We ran r2SCAN with spin–orbit coupling on CrMnCoSi (chromium manganese cobalt silicide) (space group F-43m) and found that its magnetization due to electron spin is 0.50 T.

We ran r2SCAN with spin–orbit coupling on TaFe<sub>4</sub>Ni intermetallic (space group F-43m) and found that its magnetization due to electron spin is 1.42 T.

Experiment gives Mn0.5Al0.5Ni3 (alloy, Pm-3m) a saturation moment per atom of 0.465 μB (Spontaneous magnetisation extrapolated to 0 K). We ran r2SCAN with spin–orbit coupling on MnNi<sub>6</sub>Al intermetallic (space group P4/mmm) and found that its magnetization due to electron spin is 0.85 T.

When B<sub>2</sub>EuH<sub>6</sub> (space group C2/m) is calculated with r2SCAN with spin–orbit coupling, the magnetization due to electron spin is 1.06 T.

When GdK<sub>3</sub>O<sub>7</sub>Si<sub>2</sub> (space group P6<sub>3</sub>/mcm) is calculated with r2SCAN with spin–orbit coupling, the magnetization due to electron spin is 0.40 T.

When KMoF<sub>6</sub> (potassium molybdenum fluoride) (space group Immm) is calculated with r2SCAN with spin–orbit coupling, the magnetization due to electron spin is 0.06 T.

In the lab, MnCoNiGa (F-43m) shows a saturation moment per atom of 1.117 μB (5 K, SQUID magnetometry). When MnCoNiGa (space group F-43m) is calculated with r2SCAN with spin–orbit coupling, the magnetization due to electron spin is 1.24 T.

We ran r2SCAN with spin–orbit coupling on Rb2NaNiF6 (space group I4/mmm) and found that its magnetization due to electron spin is 0.08 T.

We ran r2SCAN with spin–orbit coupling on InPaV2O8 (space group I-4) and found that its magnetization due to electron spin is 0.17 T.

We ran r2SCAN with spin–orbit coupling on Y<sub>2</sub>Fe<sub>5</sub>Si<sub>4</sub> (yttrium iron silicide) (space group Fmmm) and found that its magnetization due to electron spin is 0.17 T.

We ran r2SCAN with spin–orbit coupling on MnNi4In (space group F-43m) and found that its magnetization due to electron spin is 0.90 T.

When CuFeCr<sub>4</sub>Se<sub>8</sub> (copper iron chromium selenide) (space group F-43m) is calculated with r2SCAN with spin–orbit coupling, the magnetization due to electron spin is 0.29 T.